Simulation summary

* Mn<sub>2</sub>CoCuGe<sub>2</sub> in P-6m2, No. 187: MACE-MPA-0 (machine-learned potential) V/N 13 A^3/atom
* Sn4Se5S3 in Cm: PBE+D3 effective mass of electrons 0.33 m_0
* ordered Hf<sub>0.5</sub>Zr<sub>0.5</sub>N in P-6m2, No. 187: PET-OMAD-S (machine-learned potential) minimum optical phonon frequency ω<sub>min</sub> at the Γ point (imaginary modes negative) 151.5 cm-1
* ordered InSb<sub>0.2</sub>As<sub>0.8</sub> in I-4m2, No. 119: PET-OMat-S (machine-learned potential) elastic stiffness constant C<sub>44</sub> 31.59 GPa, Poisson's ratio (Voigt–Reuss–Hill average) 0.280, Vickers hardness (empirical model) 3.549 GPa, polycrystalline longitudinal elastic wave velocity v<sub>l</sub> 3.798 km/s, v<sub>t</sub> (polycrystal) 2.099 km/s, θ<sub>D</sub>^el 221.7 K
* TiS<sub>2</sub> in P-3m1, No. 164: PBE+D3(BJ) length of lattice vector a 3.357 angstrom, unit-cell parameter c 5.511 angstrom, theoretical density 3.458 g/cm³, average nearest-neighbor distance 2.408 angstrom, smallest first-neighbour distance of sulfur 2.408 angstrom, distance from sulfur to the furthest atom in its first coordination sphere 2.408 angstrom; vs observed: a = 3.407, c = 5.697 Å (X-ray powder diffraction), density 3.22 g/cm³ (approximate)
* VSSe, nanosheet, +1% equibiaxial in-plane strain: DFT (PBE) density of electronic states g(E) within roughly 0.2 eV on either side of the Fermi level 0.561 states/eV per atom, spin polarization around the Fermi energy -0.91 %, max. atomic spin moment m<sub>s</sub> 0.558 Bohr magnetons, strain energy 1.372 meV/atom, avg. in-plane σ<sub>2D</sub> (tension > 0) 0.782 N/m
* TiTaTe<sub>4</sub> in P-3m1, No. 164, uniaxially strained by -4.5% along [11-20]: rev-vdW-DF2 density of electronic states g(E) within roughly 0.2 eV on either side of the Fermi level 0.644 states/eV per atom, strain energy 14.53 meV/atom, uniaxial stress σ (positive in tension) -3.839 GPa
* HfZrSnS6 in P3m1, +2% biaxial strain in the (0001) plane: PBE+D3(BJ) (0001) out-of-plane strain -1.036 %
* ZrSiO4 in P2: MACE-MPA-0 (machine-learned potential) V/N 19 A^3/atom; vs observed: ZrSiO4 (I41/amd): volume 10.91 Å³/atom (diffraction)
* rock-salt PbSe in Fm-3m, No. 225: CHGNet 0.3.0 (machine-learned potential) V/N 30 A^3/atom; vs observed: volume 28.45 Å³/atom (120 K, diffraction)
* orthorhombic NaBF<sub>4</sub>: r2SCAN meta-GGA (remark: doubtful) harmonic mean of the directional hole effective masses 6.132 m_0
* HfZrVN3 in P3m1, -2.4% biaxial strain in the (0001) plane: PET-OMat-S (machine-learned potential) strain energy 14.61 meV/atom, half-trace of the in-plane stress tensor (compression negative) -8.813 GPa
* ordered Cd<sub>0.25</sub>Mg<sub>0.75</sub>S<sub>0.75</sub>Te<sub>0.25</sub> in P3m1, No. 156, (0001)-plane biaxial strain: +2%, cell clamped out of plane: DFT-LDA effective mass of electrons 0.18 m_0
* ordered Hf<sub>0.25</sub>Zr<sub>0.5</sub>Ti<sub>0.25</sub>O<sub>2</sub> in C222, No. 21, uniaxially strained by -1.6% along [001]: PET-OMat-S (machine-learned potential) V/N 14 A^3/atom
* Li<sub>5</sub>In<sub>4</sub> in P-3m1, No. 164, uniaxially strained by +0.8% along [11-20]: r2SCAN meta-GGA length of lattice vector a 4.747 angstrom, unit-cell parameter c 8.838 angstrom, theoretical density 4.732 g/cm³, distance from indium to the furthest atom in its first coordination sphere 3.509 angstrom, average transverse strain -0.138 %
* Ti<sub>3</sub>Ni<sub>3</sub>Al<sub>2</sub> in Pm, No. 6, uniaxially strained by +2% along [001]: DFT (PBEsol) V/N 13 A^3/atom